Computed values

Pt5SSe6Te3 in P3m1 by rev-vdW-DF2 => mean atomic volume 21.5 A^3/atom
WMoS4, sheet by HSE03 => VBM depth below vacuum 6.10 eV
SnGeSi2O8 in P2/m, -0.75% biaxial strain in the (001) plane by PBEsol => electron effective mass m* 0.31 m_e
hexagonal HgCdTe$_{2}$ in P-6m2, at 2 GPa by revTPSS => mean Fermi speed 3.371 10⁵ m/s
monoclinic Nb$_{4}$Ti$_{4}$Si$_{5}$Ge$_{3}$ in Pm by PBEsol => shortest Ge–neighbor distance in the first coordination shell 2.535 angstrom, longest Ge bond length in the first coordination shell 3.095 angstrom
Na9Sn4 in Cmcm, +2% biaxial strain in the (001) plane by PET-MAD-S 1.6 (machine-learned potential) => mean atomic volume 28.8 A^3/atom [experimental value: unstrained Na9Sn4 (Cmcm): volume = 28.99 Å³/atom (diffraction)]
KRbPb2O3 in R-3m by LDA => lowest zone-center optical phonon frequency (negative if imaginary) -133.9 cm⁻¹
orthorhombic AlGa$_{3}$N$_{3}$As in Amm2 by MACE-MPA-0 (machine-learned potential) => mean atomic volume 14.2 A^3/atom
MoSe$_{2}$, two-dimensional structure, biaxially strained in plane by -1% by Stillinger-Weber (force field) (remark: without LO-TO splitting) => highest optical phonon frequency at Γ 403 cm⁻¹
trigonal ZrSi$_{7}$C$_{8}$ in P3m1 by PBEsol (remark: without LO-TO splitting) => highest optical phonon frequency at Γ 910 cm⁻¹
α-Si3N4 in P31c, +2.4% biaxial strain in the (0001) plane by LDA => electron effective mass m* 0.74 m_e [experimental value: Si3N4 (amorphous): electron mass = 0.5 m_e (film, approximate value)]
BaMnZn2 in P4/mmm, spins ferromagnetic by WC => net magnetic moment μ 0.92 μ_B/atom